Calculated properties

Within LAK, scheelite SrWO4 (I41/a) is found to have an enthalpy of formation of -2.98 eV/atom. Measurements on it find a formation enthalpy of -1639.7 kJ/mol (tetragonal, 298 K).
Within vdW-DF-cx, perovskite NaOsO$_3$ is found to have a single-crystal elastic constant C33 of 255 GPa, a single-crystal elastic constant C44 of 67.1 GPa and a single-crystal elastic constant C66 of 72.9 GPa.
CaTa4O11 (P6322) was studied in HSEsol, where its theoretical VBM–CBM gap equals 5.16 eV. Measurements on it find a band gap of 4.5 eV (optical transmission).
spessartine (Mn$_3$Al$_2$Si$_3$O$_{12}$) was studied in optB86b-vdW, where its spin moment of manganese equals 4.25 Bohr magnetons.
Within r²SCAN+rVV10, FeSi2 (Cmce) is found to have a longitudinal sound speed of 8.85 km s⁻¹, a transverse sound speed c$_T$ of 5.41 km s⁻¹ and a Θ$_D$ of 773 K. When FeSi2 (Cmce) is measured, the Debye temperature is 630 K (0 K, calorimetric, heat capacity).
wurtzite CdSe (P63mc) was studied in DFT-HSE06 (remark: of the electrons alone, at long wavelengths), where its optical index n equals 2.45 and its double refraction equals 0.0174. When CdSe (P63mc) is measured, the refractive index is 2.55 (wurtzite, at 860 nm) and the size of the birefringence is 0.019 (single crystal, positive (ne > no)).
monoclinic TlGaSe2 (C2/c) was studied in revPBE+D3 (remark: D3 may have made this false; it relaxed far from the starting structure), where its a equals 10.819 Å, its unit-cell edge length b equals 10.832 Å, its lattice parameter c equals 15.480 Å and its angle β between lattice vectors a and c equals 94.67 degrees. Experimentally, TlGaSe2 (C2/c) has a = 10.772, b = 10.771, c = 15.636 Å (monoclinic layered, literature crystal structure, on the paper's own axes).
Cs2CuCl4 (Pnma) was studied in rVV10 (remark: in its own antiferromagnetic order), where its net magnetic moment μ equals 0.00 μB/atom. Measurements on Cs2CuCl4 (tetragonal layered, I4/mmm) find a saturation moment per atom of 0.1557 μB (in the basal plane, 2 K, SQUID magnetization).